According to r²SCAN+rVV10, PtTe [No. 166] has a volume of 22.9 Å³/atom. In the lab, it shows a volume of 22.65 Å³/atom (diffraction).
According to r²SCAN+rVV10, Bi<sub>3</sub>Sb<sub>6</sub>Te [No. 160] has a volume of 31.9 Å³/atom.
At the r²SCAN+U level, monoclinic LaPrGd2Cu2TiO10 [No. 4] shows a volume of 12.6 Å³/atom.
According to r2SCAN, VZn<sub>2</sub>N<sub>3</sub> [No. 36] has a volume of 11.5 Å³/atom.
At the r²SCAN+rVV10 level, BeSiTe<sub>2</sub> [No. 160] shows a volume of 25.9 Å³/atom.
According to r2SCAN, Ni3PtAl4 [P4/mmm] has a volume of 12.4 Å³/atom.
According to r2SCAN, WB<sub>4</sub> [No. 194] has a volume of 8.3 Å³/atom.
According to r²SCAN+rVV10, Pd<sub>5</sub>Mg<sub>5</sub>Sb [No. 25] has a volume of 17.1 Å³/atom.
According to r2SCAN, Rh<sub>2</sub>Co<sub>4</sub>O<sub>9</sub> [No. 165] has a volume of 9.1 Å³/atom.
At the r²SCAN+rVV10 level, PtTiSi [No. 216] shows a volume of 16.7 Å³/atom.
According to r²SCAN+U, TaV<sub>2</sub>O<sub>10</sub>P [No. 85] has a volume of 12.1 Å³/atom.
At the r²SCAN+rVV10 level, WVSe<sub>2</sub>S<sub>2</sub> [No. 187] shows a volume of 19.2 Å³/atom.
At the r2SCAN level, Al<sub>2</sub>LaSi<sub>2</sub> [No. 164] shows a volume of 21.8 Å³/atom.
At the r²SCANh level, TiGeO<sub>3</sub> [No. 148] shows a volume of 14.6 Å³/atom.
At the r2SCAN level, ZnMg<sub>2</sub>Li<sub>3</sub>As<sub>3</sub> [No. 44] shows a volume of 18.7 Å³/atom.
According to r²SCAN+rVV10, BiLa<sub>3</sub>Te<sub>2</sub> [No. 164] has a volume of 34.7 Å³/atom.
At the r²SCAN+rVV10 level, Al<sub>2</sub>NaRbTe<sub>4</sub> [No. 125] shows a volume of 31.4 Å³/atom.
At the r2SCAN level, Mo<sub>2</sub>O [No. 141] shows a volume of 12.2 Å³/atom.
At the r²SCAN+rVV10 level, BeSiN2 [P-4m2] shows a volume of 8.2 Å³/atom. When BeSiN2 (Pna21) is measured, the volume is 8.36 Å³/atom (diffraction).
According to r2SCAN, HgAl2SiSb4 [I-42m] has a volume of 29.8 Å³/atom.
At the r²SCAN+rVV10 level, SnTiCdSe<sub>4</sub>Br<sub>2</sub> [No. 156] shows a volume of 25.7 Å³/atom.
At the r2SCAN level, ScTiB4 [Pmmm] shows a volume of 9.2 Å³/atom.
According to r2SCAN, AuAg<sub>4</sub>Sr [No. 187] has a volume of 21.5 Å³/atom.
According to r2SCAN, LaFe4P12 [Im-3] has a volume of 14.0 Å³/atom. In the lab, it shows a volume of 14.13 Å³/atom (diffraction).
According to r²SCAN+rVV10, ScSbO<sub>3</sub> [No. 148] has a volume of 16.1 Å³/atom.
At the r2SCAN level, Nb2GaSi3 [Amm2] shows a volume of 15.2 Å³/atom.
At the r2SCAN level, Ga<sub>3</sub>ZnKP<sub>4</sub> [No. 160] shows a volume of 21.4 Å³/atom.
According to r²SCAN+rVV10, Ga<sub>4</sub>WTa<sub>4</sub>Hf [No. 83] has a volume of 16.4 Å³/atom.
At the r²SCAN+rVV10 level, CdNd<sub>2</sub>Te<sub>4</sub> [No. 227] shows a volume of 37.4 Å³/atom.
According to rev-vdW-DF2, ScCdBi [P4/nmm] has a volume of 25.1 Å³/atom.
According to r2SCAN, InPtK<sub>3</sub> [No. 187] has a volume of 47.5 Å³/atom.
According to LAK, MgK<sub>4</sub>P<sub>14</sub> [No. 2] has a volume of 28.4 Å³/atom.